Within r2SCAN, Ta2AsP (#44) is found to have an enthalpy of formation of -0.81 eV/atom.

Hf2ZrS6 (#12) ((001) in-plane biaxial strain of -1%) was studied in PBE+D3(BJ) (remark: doubtful), where its CBM effective mass equals 0.52 m₀.

Within SevenNet-l3i5 (machine-learned potential), TiSn3S8 (#166) ((0001) biaxial strain, ε_∥ = +2.25%, ε_⊥ = 0) is found to have a strain energy of 6.256 meV/atom and an avg. in-plane stress (+ = tension) of 1.778 GPa.

Sn4AsF4Cl (#8) was studied in vdW-DF2, where its atomic volume equals 25.2 Å³ per atom.

Within PBEsol, TiMoCN (#156) (remark: without LO-TO splitting) is found to have an ω_max(Γ) of 656 cm^-1.

Within GFN1-xTB (tight binding), trinickel silicide (#221) is found to have an atomic volume of 12.7 Å³ per atom.

Within rev-vdW-DF2, Sn3As4 (#227) (remark: doubtful) is found to have a density of states N(E) averaged over approximately E_F ± 0.4 eV of 0.543 states/eV per atom.

Within rev-vdW-DF2, orthorhombic germanium(II) sulfide is found to have a maximum first-shell bond length around sulfur of 2.467 Å.

hafnium zirconate (#65) was studied in PBEsol, where its relative energy E_rel (reference: Pc structure) equals 66.62 meV/atom.

Within PBEsol, Pb2Ti4O9F2 (#12) is found to have an a of 14.73 Å, a b lattice parameter of 3.804 Å, a lattice constant c of 10.25 Å, a ρ of 6.244 g/cm³, a mean nearest-neighbour distance of 1.983 Å and a lattice angle β of the conventional cell of 133.1 deg. Experiment gives it a = 14.63, b = 3.83 Å (powder, synchrotron X-ray Rietveld refinement, on the paper's own axes).

SbAl2PAs2 (#8) was studied in PET-MAD-S 1.6 (machine-learned potential), where its enthalpy of formation equals -0.22 eV/atom.

A 2D slab of niobium(IV) sulfide (strained +6% along both in-plane axes) was studied in GFN1-xTB (tight binding) (remark: without LO-TO splitting), where its ω_max(Γ) equals 304 cm^-1.

Within LDA, MgBi2SnO6 (#8) is found to have a hole eff. mass (directional harmonic avg.) of 1.614 m₀.

SrPdZnGe2 (#119) (+3% strain applied along the [100] axis) was studied in PBEsol, where its atomic volume equals 19.7 Å³ per atom.

Within r2SCAN+D3(BJ)-ATM, Li3LaBi2 (#164) ((0001) in-plane biaxial strain of -1%) (remark: without LO-TO splitting) is found to have an ω_max(Γ) of 369 cm^-1.

Within PBEsol, In4AlPSb4 (#99) (under 4 GPa) is found to have an atomic volume of 22.9 Å³ per atom.